DFT results

rhombohedral TlBiS₂ (R3̄m, No. 166), (0001) in-plane biaxial strain of +1.5% by PET-OMat-S (machine-learned potential) -> lowest zone-center optical phonon frequency (negative if imaginary) 36.84 cm-1
orthorhombic ZrGeO₄ (Pmn2₁, No. 31) by rigid-ion Morse (force field) -> lowest zone-center optical phonon frequency (negative if imaginary) 95.38 cm-1
orthorhombic ordered Cd₀.₅Zn₀.₅S₀.₅Se₀.₅ (Pmm2, No. 25), +2.25% biaxial strain parallel to (100), zero out-of-plane strain by MACE-MPA-0 (machine-learned potential) -> lowest zone-center optical phonon frequency (negative if imaginary) 59.07 cm-1
rhombohedral ordered Sn₀.₅Ge₀.₄Si₀.₁ (R3m, No. 160) by SevenNet-l3i5 (machine-learned potential) -> lowest zone-center optical phonon frequency (negative if imaginary) 25.55 cm-1
orthorhombic Hf₂TiVO₈ (Cmm2, No. 35) by MACE-MPA-0 (machine-learned potential) -> lowest zone-center optical phonon frequency (negative if imaginary) -154.1 cm-1
monoclinic InSe by vdW-DF-cx -> lowest zone-center optical phonon frequency (negative if imaginary) 48.95 cm-1
Ba3Ti2SnO9 (P4/mmm) by SevenNet-l3i5 (machine-learned potential) -> lowest zone-center optical phonon frequency (negative if imaginary) -273.2 cm-1
rhombohedral LuAl₃O₆ (R3, No. 146) by PBE -> lowest zone-center optical phonon frequency (negative if imaginary) 150.5 cm-1
2H-ScCuO₂, (101̄0) in-plane biaxial strain of +2.4% by PBE -> lowest zone-center optical phonon frequency (negative if imaginary) 53.18 cm-1
K2NaAlF6 (Fm-3m), -2.25% biaxial strain in the (111) plane, other dimensions held by PBEsol -> lowest zone-center optical phonon frequency (negative if imaginary) 38.12 cm-1, relative permittivity εr (electronic contribution, averaged over directions) 2.053, n_avg (long-wavelength limit, mean over directions) 1.433, optical birefringence (extraordinary minus ordinary) 0.000 [expt.: unstrained K2NaAlF6 (Fm-3m): refractive index 1.376 (at 589 nm)]
δ′-LiAl3 (Pm-3m) by PBE -> lowest zone-center optical phonon frequency (negative if imaginary) 207.9 cm-1
rhombohedral Al₂S₃ (R3̄, No. 148), in the Cr₂S₃ lattice by PBE -> lowest zone-center optical phonon frequency (negative if imaginary) 168.4 cm-1
ScInAl2O6 (P-3m1) by PBEsol -> lowest zone-center optical phonon frequency (negative if imaginary) 109.5 cm-1
WS₂, two-dimensional structure, uniaxially strained by +4.5% along a shortest lattice vector by Stillinger-Weber (force field) -> lowest zone-center optical phonon frequency (negative if imaginary) 273.1 cm-1
monoclinic La₂Mn₃Ir₃Ge₄ (P2/m, No. 10) by MACE-MPA-0 (machine-learned potential) -> lowest zone-center optical phonon frequency (negative if imaginary) 46.18 cm-1
tetragonal Bi₂FeScO₆ (P4/mmm, No. 123) by SevenNet-0 (machine-learned potential) -> lowest zone-center optical phonon frequency (negative if imaginary) -203.1 cm-1